DFT results

At the r2SCAN+rVV10 level, ZrIr2SSe5 (Cm) (under 3 GPa pressure) shows a density of states within about 0.2 eV of the Fermi level of 0.463 states/eV per atom.

According to PET-OMAD-S (machine-learned potential), intermetallic WMoPt2 (P4/mmm) has an elastic constant C44 of 182.3 GPa, a Poisson's ratio (Hill average) of 0.278, a longitudinal speed of sound in a polycrystal of 5.181 km/s, a transverse speed of sound in a polycrystal of 2.874 km/s and an elastic Debye temperature of 386.8 K.

According to DFT-PBEsol, NaSrCaInBr6 (R3) has an elastic constant C13 of 16.95 GPa, an elastic constant C33 of 24.22 GPa, an elastic constant C44 of 8.18 GPa, a Poisson's ratio (Hill average) of 0.370, a longitudinal speed of sound in a polycrystal of 2.796 km/s and a transverse speed of sound in a polycrystal of 1.270 km/s.

At the rSCAN level, BaYZn2Ge2 (P-3m1) (remark: doubtful: it includes the strain energy of another functional's geometry) shows a formation energy of -0.65 eV/atom.

At the DFT (LDA) level, TiRhAs (F-43m) shows a formation energy of -0.91 eV/atom.

According to DFT-PBEsol, La2RhNiB2N2 (P-4m2) has a calculated band gap of 0.00 eV.

According to DFT-PBEsol, intermetallic VNi (Pm-3m) has a volume of 11.9 Å³/atom.

According to r2SCAN+D3(BJ), HgSbP (Cm) ([010] axis strained by +1.6%, remaining dimensions unchanged) has a density of states within about 0.2 eV of the Fermi level of 0.078 states/eV per atom, an energy relative to the unstrained cell of 1.572 meV/atom and a uniaxial stress, positive in tension of 1.078 GPa.

According to MN12-SX, yttrium lithium fluoride (YLi5F8) (I-4m2) (using the LaLi5F8 cell parameters) has a calculated smallest direct gap of 9.243 eV.

At the DFT-PBEsol level, rubidium sodium iodide (Rb3NaI4) (Cmmm) shows a lowest optical phonon at the zone centre (negative if imaginary) of 25.28 cm⁻¹, a mean electronic relative permittivity of 3.004 and a long-wavelength refractive index (mean over directions) of 1.733.

At the DFT-PBEsol level, BaZnOS (P3m1) shows a volume of 20.8 Å³/atom. Experimentally, BaZnOS (Cmcm) has a volume of 19.47 Å³/atom (240 K, diffraction).

At the DFT-PBEsol level, intermetallic Ti2AgGa (Fm-3m) (remark: doubtful: the cell is unstable against strain in DFT) shows an elastic constant C11 of 127.4 GPa, an elastic constant C12 of 133.6 GPa and an elastic constant C44 of 77.87 GPa.

According to PBEsol+DMFT, intermetallic VMn2Al (Fm-3m) has a largest lasting moment of a d shell in the paramagnet of 1.503 μB, a largest instantaneous moment of a d shell of 2.498 μB and a mass enhancement of the quasiparticles of 2.925.

According to HISS+SOC, Hf3CO2 (Immm) (ε_biax = +2% in the (001) plane) has a volume of 12.2 Å³/atom.

At the DFT-PBEsol level, Ba3NP (P63/mmc) shows a calculated band gap of 0.71 eV.

At the DFT-PBEsol level, Sc4SbS4 (I4/m) shows a shear modulus (Hill average) of 42.73 GPa, a Young's modulus (Hill average) of 108.0 GPa, an elastic constant C11 of 149.4 GPa, an elastic constant C12 of 33.80 GPa, an elastic constant C13 of 31.19 GPa and an elastic constant C33 of 199.1 GPa.

At the DFT (r2SCAN) level, titanium vanadium chromium nitride (Ti3V2CrN6) (C2/m) shows a net magnetic moment of 0.38 μB/atom.

At the PET-OMAD-S (machine-learned potential) level, NbRh5 (Cmmm) (+1.2% biaxial strain in the (001) plane) shows a volume of 14.2 Å³/atom.

At the hybrid DFT (HSE06) level, intermetallic ScZrRhCu (F-43m) (ε_biax = +1.5% in the (001) plane) shows a volume of 17.5 Å³/atom.

According to rSCAN, intermetallic Zr2VZn (P4/mmm) (using the Ti2VZn cell parameters) has a density of states within about 0.2 eV of the Fermi level of 1.007 states/eV per atom and a mean Fermi velocity of 3.412 10⁵ m/s.

According to SCAN+rVV10, AlAsSiSe (P3m1) has a mean electron effective mass of 0.48 m_e.

At the DFT-PBEsol level, zirconium tungsten nitride (Zr2W3N5) (P-6m2) shows a density of states within about 0.2 eV of the Fermi level of 0.297 states/eV per atom, a shear modulus (Hill average) of 184.5 GPa, a Young's modulus (Hill average) of 465.7 GPa, an elastic constant C11 of 587.8 GPa, an elastic constant C12 of 192.3 GPa and an elastic constant C13 of 184.1 GPa.

According to hybrid DFT (HSE06), Cd2HgSeTe2 (Imm2) has a calculated band gap of 0.82 eV.

At the DFT-PBEsol level, intermetallic W3Ru (Pm-3m) shows a formation energy of 0.25 eV/atom.